How well do first-principles methods describe Ca5(PO4)3F (P63/m)?

C12: calculated: r²SCAN+rVV10 54.5 GPa; HSE06 40.5 GPa; MS2 46.2 GPa; revPBE 27.7 GPa; RPBE 26.6 GPa; BEEF-vdW 35.6 GPa; r2SCAN 49.2 GPa; PBE 36.6 GPa; revTPSS 42.7 GPa; r²SCAN0 50.1 GPa; AM05 37.6 GPa; BLYP 30.4 GPa; vdW-DF-cx 45.8 GPa; PBE0 40.9 GPa | lab: 46 GPa (fluorapatite, 298 K); 45 GPa (apatite); 50 GPa (by ultrasound, on a single crystal)
Poisson's ratio: calculated: SCAN 0.283; HSE06 0.293; revTPSS 0.285; r2SCAN 0.296; r²SCAN+D3 0.301; r²SCAN+rVV10 0.3; r²SCANh 0.295; BLYP 0.296; RPBE 0.278; PBE0 0.293; BEEF-vdW 0.28; AM05 0.295; MS2 0.292; PBE 0.297 | lab: 0.27 (fluorapatite, isotropic polycrystal average)
Young's modulus: calculated: HSE06 109 GPa; revPBE 92 GPa; AM05 103 GPa; SCAN 127 GPa; B3LYP 101 GPa; r2SCAN 116 GPa; PBE0 109 GPa; r²SCAN+rVV10 120 GPa; PBE 97.8 GPa; r²SCAN0 122 GPa; RPBE 90.2 GPa; r²SCANh 118 GPa; vdW-DF-cx 108 GPa; BEEF-vdW 102 GPa | lab: 119 GPa (ceramic); 120 GPa (single crystal)
Shear modulus: calculated: PBE 37.7 GPa; revPBE 35.9 GPa; r²SCANh 45.4 GPa; SCAN 49.6 GPa; BEEF-vdW 40 GPa; revTPSS 43.6 GPa; PBE0 42.2 GPa; MS2 44.2 GPa; vdW-DF-cx 41.5 GPa; r2SCAN 45 GPa; HSE06 42 GPa; r²SCAN+rVV10 46 GPa; r²SCAN+D3 45.4 GPa; RPBE 35.3 GPa | lab: 46.4 GPa (fluorapatite, mineral, ultrasonic)
Lattice constant c: calculated: PBE 6.913 Å; PBEsol 6.844 Å; r2SCAN 6.864 Å; BLYP 6.932 Å; AM05 6.853 Å; optB88-vdW 6.871 Å; r²SCAN0 6.842 Å; revTPSS 6.896 Å; HSEsol 6.814 Å; HSE06 6.868 Å; vdW-DF-cx 6.861 Å; r²SCAN+D3 6.848 Å; LDA 6.762 Å; PBE0 6.866 Å | lab: 6.884 Å (hexagonal)
Lattice constant a: calculated: rev-vdW-DF2 9.381 Å; r2SCAN 9.357 Å; PBEsol 9.343 Å; revTPSS 9.39 Å; PBE0 9.411 Å; vdW-DF-cx 9.353 Å; optB86b-vdW 9.368 Å; optB88-vdW 9.392 Å; HSE06+D3 9.293 Å; HSE06 9.417 Å; PBE 9.503 Å; r²SCANh 9.351 Å; LDA 9.196 Å; r²SCAN+D4 9.331 Å | lab: 9.372 Å (diffraction); 9.37 Å (apatite)
C13: calculated: BLYP 62.1 GPa; HSE06 65.8 GPa; PBE0 66 GPa; B3LYP 65.8 GPa; r2SCAN 67 GPa; r²SCAN+D4 67.9 GPa; r²SCAN+rVV10 68.2 GPa; r²SCAN+D3 68 GPa; RPBE 55.9 GPa; revPBE 57.3 GPa; vdW-DF-cx 63.7 GPa; r²SCAN0 68.8 GPa; PBE 62.4 GPa; r²SCANh 67.7 GPa | lab: 57.5 GPa (fluorapatite, sonic velocity); 63.11 GPa (ultrasonic); 56 GPa (fluorapatite, 298 K); 63.1 GPa (by ultrasound, on a single crystal)
Volume: calculated: PBEsol 12.32 Å³/atom; PBEsol, at 300 K with vibrations, on the crystal relaxed again in that 12.51 Å³/atom; r²SCAN, at 300 K with vibrations 12.6 Å³/atom; PBE0 12.54 Å³/atom; optB88-vdW 12.5 Å³/atom; AM05 12.47 Å³/atom; HSE06 12.56 Å³/atom; r2SCAN 12.42 Å³/atom; BLYP 13.22 Å³/atom; r²SCAN+D3 12.25 Å³/atom; r²SCANh 12.36 Å³/atom; HSEsol 12.16 Å³/atom; PBE 12.87 Å³/atom; LDA 11.79 Å³/atom | lab: 12.55 Å³/atom (diffraction); 12.50 Å³/atom (diffraction); 12.47 Å³/atom (diffraction); 12.51 Å³/atom (diffraction)
Transverse speed of sound: calculated: r2SCAN 3.73 km/s | lab: 3.81 km/s (fluorapatite, isotropic polycrystalline average)
C44: calculated: BEEF-vdW 34.9 GPa; B3LYP 31.1 GPa; HSE06 34.5 GPa; vdW-DF-cx 31.7 GPa; r2SCAN 35.6 GPa; MS2 35.6 GPa; r²SCAN0 38 GPa; r²SCAN+rVV10 35.7 GPa; PBE 30.9 GPa; r²SCAN+D4 34.9 GPa; r²SCAN+D3 34.8 GPa; revPBE 33.2 GPa; SCAN 42 GPa; PBE0 34.6 GPa | lab: 44.3 GPa (fluorapatite, 298 K); 42.5 GPa (fluoroapatite, single crystal)